At the DFT (PBEsol) level, orthorhombic WNi$_3$ (Pmmn) shows a cell volume per atom of 11.5 Å³/atom. At the HSE06+D3 level, Ag2CdGeSe3S (Cm) shows a cell volume per atom of 24.5 Å³/atom. According to HSEsol, rhombohedral MgCN$_2$ (magnesium cyanamide) (R-3m) has a cell volume per atom of 10.7 Å³/atom. At the r2SCAN+rVV10 level, Mg2CdSe3 (Cc) shows a cell volume per atom of 26.8 Å³/atom. According to HSE06+D3, tetragonal CuHg$_2$AlSe$_4$ (I-4) has a cell volume per atom of 24.2 Å³/atom. Experimentally, NaBF4 (Cmcm) has a volume of 12.11 Å³/atom (diffraction). According to r2SCAN+rVV10, ferruccite (sodium fluoroborate) has a cell volume per atom of 11.3 Å³/atom. According to DFT (r2SCAN), Y4Rh7As6 (Im-3m) has a cell volume per atom of 17.2 Å³/atom. According to DFT (r2SCAN), Hf3Al2N (P4132) has a cell volume per atom of 16.1 Å³/atom. According to hybrid DFT (HSE06), Mg2GaPN4 (I-4) has a cell volume per atom of 10.9 Å³/atom. According to DFT (r2SCAN), rhombohedral Ca$_2$Pt$_3$Ga (R-3m) has a cell volume per atom of 18.5 Å³/atom. According to r2SCAN+rVV10, SrPt4P6 (C2/c) has a cell volume per atom of 17.2 Å³/atom. At the DFT (r2SCAN) level, cubic Y$_3$BCl$_3$ (I4$_1$32) shows a cell volume per atom of 23.0 Å³/atom. According to DFT (r2SCAN), monoclinic Sr$_{23}$PdNb$_4$O$_{32}$ (Cm) has a cell volume per atom of 17.4 Å³/atom. At the DFT (r2SCAN) level, triclinic Sn$_8$Ge$_{15}$VO$_{48}$ (P1) shows a cell volume per atom of 13.3 Å³/atom. At the DFT (r2SCAN) level, Ga24WB7N32 (P1) shows a cell volume per atom of 10.4 Å³/atom. At the DFT (r2SCAN) level, monoclinic AgSb$_2$ (C2/c) shows a cell volume per atom of 27.9 Å³/atom.